DFT results

PET-OMat-S (machine-learned potential) run on ZrSi2 in P6222 finished: volume = 16.8 Å³/atom; vs expt.: ZrSi2 (Cmcm): volume = 16.71 Å³/atom (diffraction)
PET-OMat-S (machine-learned potential) run on Pd8AgAu in P2/m, No. 10 finished: volume = 15.8 Å³/atom
DFT (LDA) run on Mn2NiAl3 in P4/mmm, No. 123 finished: volume = 11.9 Å³/atom
DFT (LDA) run on BeSe in P63/mmc finished: volume = 14.2 Å³/atom
SevenNet-l3i5 (machine-learned potential) run on SrHOCl in C2/m, No. 12 finished: volume = 19.6 Å³/atom
MACE-MPA-0 (machine-learned potential) run on Sc5Co4Pd in P4/mmm, No. 123 finished: volume = 15.8 Å³/atom
PET-OMat-S (machine-learned potential) run on SrMnNiGa2 in C2, No. 5 finished: volume = 19.6 Å³/atom
rVV10 run on XeCl4 in I4/m, at 4 GPa finished: volume = 26.8 Å³/atom
PET-MAD-S 1.6 (machine-learned potential) run on In2ZnSiO4 in C2/m, No. 12, +1.5% biaxial strain parallel to (001) finished: volume = 12.3 Å³/atom
DFT-r2SCAN run on NbWTi2O8 in C222 finished: volume = 11.4 Å³/atom
DFT-PBEsol run on MgVO3 in Cmcm, -3% biaxial strain in the (010) plane finished: volume = 13.4 Å³/atom; vs expt.: unstrained MgVO3 (Cmmm): volume = 13.88 Å³/atom (diffraction)
SCAN+rVV10 run on Bi2O2Te in I4/mmm, No. 139, +2.4% biaxial strain parallel to (100) finished: volume = 20.7 Å³/atom